Calculated properties

| compound | space group | case | functional | lattice constant a [Å] | b-axis length [Å] | c lattice constant [Å] | volumetric mass density [g/cm^3] | mean NN distance [Å] | minimum first-shell distance around Si [Å] | observed |
|---|---|---|---|---|---|---|---|---|---|---|
| thortveitite (Sc<sub>2</sub>Si<sub>2</sub>O<sub>7</sub>) | C2/m | at 5 GPa | HSE06 hybrid DFT | 6.455 | 8.421 | 4.650 | 3.473 | 1.698 | 1.603 | Sc2Si2O7 (C2/m): a = 6.503, b = 8.498, c = 4.682 Å (structure refinement, on the paper's own axes); Sc2Si2O7 (thortveitite, C2/m) at ambient pressure: density 3.3 g/cm³ |